Simulation summary

DFT-PBEsol gives HfTi3O8 in P2/c (P2/c order with 50% unlike pairs) a mean atomic volume of 12.0 Å³ per atom.
PBE+D3(BJ) gives Ag4ClI3 in P3m1 (+2% uniaxial strain along [11-20]) a mean atomic volume of 29.4 Å³ per atom.
DFT (LDA) gives Bi3InSeTe5 in Cm a mean atomic volume of 30.7 Å³ per atom.
DFT-PBE gives HfFe2InSb in I4mm a mean atomic volume of 19.0 Å³ per atom.
As measured, unstrained AgIn2 (I4/mcm) has a volume of 22.17 Å³/atom (diffraction). DFT-PBE predicts that phi-AgIn2 in I4/mcm (-0.8% biaxial strain in the (001) plane) has a mean atomic volume of 23.2 Å³ per atom.
CHGNet 0.3.0 (machine-learned potential) gives Ge3Si5 in Amm2 (+1.5% biaxial strain in the (001) plane) a mean atomic volume of 21.8 Å³ per atom.
Experiment gives TiO2 (P42/mnm) a volume of 10.41 Å³/atom (diffraction). DFT-PBE predicts that rutile TiO2 in P42/mnm has a mean atomic volume of 10.7 Å³ per atom.
As measured, Ni2In3 (P-3m1) has a volume of 17.65 Å³/atom (diffraction). PET-OMat-S (machine-learned potential) predicts that Ni2In3 in P-3m1 has a mean atomic volume of 18.2 Å³ per atom.
rev-vdW-DF2 gives CuGaTe2 in R3m a mean atomic volume of 23.3 Å³ per atom.
DFT-PBE predicts that HfTiO4 in Cm (+3% biaxial strain in the (010) plane) has a mean atomic volume of 14.2 Å³ per atom.
In experiments on WC (P-6m2), the volume is 10.38 Å³/atom (300 K, diffraction). SCAN predicts that WC in F-43m has a mean atomic volume of 12.6 Å³ per atom.
In the lab, unstrained MgGeO3 (C2/c) shows a volume of 10.88 Å³/atom (293 K, diffraction). rigid-ion Morse (force field) predicts that MgGeO3 in C2/m (+0.75% uniaxial strain along [100]) has a mean atomic volume of 11.1 Å³ per atom.
MACE-MPA-0 (machine-learned potential) predicts that C15 CaPd2 in Fd-3m (at 1.5 GPa) has a mean atomic volume of 19.1 Å³ per atom.
MACE-MPA-0+D3(BJ) (machine-learned potential) gives GeTiO4 in P312 a mean atomic volume of 20.5 Å³ per atom.
AM05 gives SrHF in F-43m (+1.5% biaxial strain in the (001) plane) a mean atomic volume of 16.6 Å³ per atom.
DFT-PBE predicts that NdHoFeSi2 in C2/m has a mean atomic volume of 19.6 Å³ per atom.
Experimentally, unstrained TiSe2O6 (P21/c) has a volume of 13.75 Å³/atom (diffraction). DFT-PBE gives TiSe2O6 in P2_1/c (+1.5% biaxial strain in the (100) plane) a mean atomic volume of 15.5 Å³ per atom.
In the lab, TaNO (P21/c) shows a volume of 10.66 Å³/atom (diffraction). CHGNet 0.3.0 (machine-learned potential) gives baddeleyite-type TaNO a mean atomic volume of 11.0 Å³ per atom.
BLYP predicts that CdZnS2 in P-4m2 has a mean atomic volume of 24.2 Å³ per atom.
Experiment gives HfN (Fm-3m) a volume of 11.53 Å³/atom (diffraction). SCAN gives rock-salt HfN in Fm-3m a mean atomic volume of 11.4 Å³ per atom.
Measurements on unstrained Mo4GaSe8 (F-43m) find a volume of 20.20 Å³/atom (100 K, diffraction). DFT-PBEsol predicts that Mo4GaSe8 in F-43m (+2.4% biaxial strain in the (110) plane) has a mean atomic volume of 20.5 Å³ per atom.
MACE-MPA-0 (machine-learned potential) gives YGaO3 in R32 a mean atomic volume of 12.5 Å³ per atom.
DFT-PBE predicts that PtPdGeSi in Pmn2_1 (+2% uniaxial strain along [001]) has a mean atomic volume of 16.0 Å³ per atom.
Measurements on unstrained MoN (P63mc) find a volume of 10.01 Å³/atom (diffraction). DFT (LDA) predicts that WC-type MoN in P-6m2 (+1% uniaxial strain along [1-100]) has a mean atomic volume of 9.9 Å³ per atom.
Experimentally, CuSbS2 (Pnma) has a volume of 20.70 Å³/atom (diffraction). DFT-PBE predicts that CuSbS2 in R3m has a mean atomic volume of 22.7 Å³ per atom.
Experimentally, unstrained InGaO3 (P63/mmc) has a volume of 11.42 Å³/atom (diffraction). DFT-PBE gives InGaO3 in R-3 (+2.4% biaxial strain in the (0001) plane) a mean atomic volume of 12.0 Å³ per atom.
DFT-PBE predicts that Pr2NiC4 in Ibam has a mean atomic volume of 14.8 Å³ per atom.
Experimentally, Os (P63/mmc) has a volume of 13.98 Å³/atom (diffraction). revTPSS predicts that Os in P6_3/mmc has a mean atomic volume of 13.9 Å³ per atom.
Experiment gives Bi2O2Se (I4/mmm) a volume of 18.49 Å³/atom (diffraction). CHGNet 0.3.0 (machine-learned potential) gives Bi2O2Se in I4/mmm a mean atomic volume of 19.2 Å³ per atom.
As measured, unstrained Zn2As2O7 (C2/c) has a volume of 12.13 Å³/atom (240 K, diffraction). PET-OMat-S (machine-learned potential) predicts that Zn2As2O7 in C2/m (+2% biaxial strain in the (010) plane) has a mean atomic volume of 12.7 Å³ per atom.
Experimentally, GaAs (F-43m) has a volume of 22.59 Å³/atom (diffraction). GFN1-xTB (tight binding) gives wurtzite GaAs a mean atomic volume of 24.1 Å³ per atom.
DFT-PBEsol predicts that Pt4S3Se3Te2 in Pm (+1.6% uniaxial strain along [010]) has a mean atomic volume of 20.5 Å³ per atom.